Simulation summary

compound, space group, case, experiment, theory, remark, result
rhombohedral MnFe2Pd3Ni3, "R32, No. 155", -, -, LDA, -, magnetic moment 1.36 μB per atom
orthorhombic Al2SnO5, "Cmcm, No. 63", "Ga replacing Sn, 1 in 6", -, HSE06, doubtful: the cell isn't fully relaxed, computed width of the largest electronic gap close to E_F 4.344 eV; computed occupied-unoccupied gap 0.084 eV; net μ_spin per cell 1 μ_B; maximum local spin moment 0.319 μ_B
GdNiAl, P-62m, -, -, PBEsol, -, density of electronic states g(E) within roughly 0.4 eV on either side of the Fermi level 0.738 states/eV per atom; spin polarization near the Fermi level -1.17 %; maximum local spin moment 6.817 μ_B
orthorhombic SrHN (001), "Cmcm, No. 63", 13.6 Å film, -, LDA, doubtful: it includes the strain energy of another functional's geometry, surface energy per unit area 0.43 J m-2
Sc2MnNiO6, P21/c, "(010) surface, 5.3 Å film", -, r²SCAN, not the ground state, maximum local spin moment 2.537 μ_B
Ca3WN3, P63/m, "(0001) surface, 12.5 Å film", -, PBEsol, doubtful: the reference from which the result counts may be unsound, surface energy per unit area 0.67 J m-2
InTe, I4/mcm, "(101) surface, 8.1 Å film", -, HSE06, -, ionization energy 4.46 eV
tetragonal La2O, "P4/mmm, No. 123", -, -, BEEF-vdW, -, density of electronic states g(E) within roughly 0.2 eV on either side of the Fermi level 1.054 states/eV per atom; mean Fermi speed 3.740 10⁵ m/s
orthorhombic Ir5Al6, "Immm, No. 71", -, -, r2SCAN+rVV10, -, density of electronic states g(E) within roughly 0.4 eV on either side of the Fermi level 0.240 states/eV per atom
hexagonal CsMnBr3 (cesium manganese bromide), "P63/mmc, No. 194", -, "ordered moment 3.3 μB (for Mn, neutron diffraction)", WC, not the ground state, maximum local spin moment 4.470 μ_B
monoclinic MgMn2Cl6, "C2/m, No. 12", "neutral Cl vacancy (next to 2 Mg and 1 Mn), 36-atom cell, from the pure elements", -, HSE06, not the ground state; doubtful: it includes the strain energy of another functional's geometry, defect formation enthalpy ΔH_f 4.68 eV
tetragonal Ti2IrSi2, "P4/mbm, No. 127", "Au replacing Ir, 1 in 8", -, r²SCAN, -, unit-cell parameter a 6.125 angstrom; cell parameter along the c axis 3.904 angstrom; average distance from the dopant site to its 4 nearest neighbors 2.444 angstrom; lattice volume change on a per-atom basis 0.484 %
monoclinic Fe3Si4 (010), "C2/m, No. 12", 3.6 Å film, -, HSE06, -, magnetic moment 1.20 μB per atom
RbF2, I4/mmm, -, -, PBEsol, -, B_0 22 GPa
monoclinic LaY5As6 (010), "C2/m, No. 12", 6.2 Å film, -, r2SCAN+SOC, doubtful: it includes the strain energy of another functional's geometry, surface energy per unit area 1.56 J m-2
orthorhombic TaTi2Cr3P3, "Amm2, No. 38", -, -, PET-OMat-S (machine-learned potential), -, arithmetic mean of the Voigt and Reuss shear moduli 136.5 GPa; E_Hill 336.5 GPa; maximum zone-centre phonon frequency ω_max of the modelled cell 434.6 cm-1; enthalpy of mixing ΔH_mix from the P-62m end members TaCrP and TiCrP -14.33 meV/atom; polycrystalline Poisson's ratio ν (Hill average) 0.233; polycrystalline longitudinal sound velocity 7.223 km/s